Computed values

NaCl-type InTe, -0.5% (001) biaxial strain by r2SCAN meta-GGA -> volume 30.1 Å³/atom; vs lab value: unstrained InTe (Fm-3m): volume = 29.22 Å³/atom (diffraction)
GeSi<sub>3</sub>O<sub>8</sub> (space group C2), 4 GPa by SevenNet-l3i5 (machine-learned potential) -> volume 12.9 Å³/atom
GaN, -1.5% (0001) biaxial strain by Stillinger-Weber (force field) -> volume 11.3 Å³/atom; vs lab value: unstrained GaN (P63mc): volume = 11.52 Å³/atom (diffraction)
HfP<sub>2</sub>S<sub>6</sub> (space group Fdd2), -0.5% (001) biaxial strain by DFT (PBEsol) (remark: doubtful) -> average electron effective mass 1.73 m_e
bcc Sb by rVV10 -> polycrystalline transverse sound velocity 1.449 km/s, elastic Debye temperature θ<sub>D</sub> 159.4 K; vs lab value: Sb (R-3m): Debye temperature = 200 K (0 to 300 K, approximate value); Sb (α-As type, R-3m): transverse speed of sound = 1800 m/s, or 1.8 km/s
Hf<sub>2</sub>Zr<sub>2</sub>NbN<sub>5</sub> (space group I4/mmm), +2% (110) biaxial strain by DFT (PBE) -> strain along the (110) plane normal -0.726 %
GeBi<sub>4</sub>Te<sub>7</sub> (space group P-3m1), +0.5% (0001) biaxial strain by rev-vdW-DF2 -> volume 33.4 Å³/atom
MgCdZn2S4 (space group P3m1), -2% biaxial strain in the (0001) plane by DFT (PBEsol) -> lowest q = 0 optical phonon frequency ν<sub>opt</sub> (minus sign if imaginary) 40.40 cm⁻¹, ⟨ε<sub>∞</sub>⟩ 5.649, mean long-wavelength refractive index 2.377
PbZrO3 (space group Pm-3m), at 5 GPa by HSEsol -> computed band gap E<sub>g</sub> 3.41 eV
TaTi<sub>3</sub>Si<sub>4</sub> (space group Pmmm) by DFT (PBE) -> density of states within about 0.2 eV of the Fermi energy 0.622 states/eV per atom
Ni<sub>4</sub>GeSi (space group P-6m2), 3 GPa by DFT (PBE) -> density of states within about 0.2 eV of the Fermi energy 0.594 states/eV per atom
BaNi<sub>2</sub>AsSb (space group I4mm), +1.5% uniaxial deformation along [001] by r2SCAN meta-GGA -> density of states within about 0.2 eV of the Fermi energy 0.667 states/eV per atom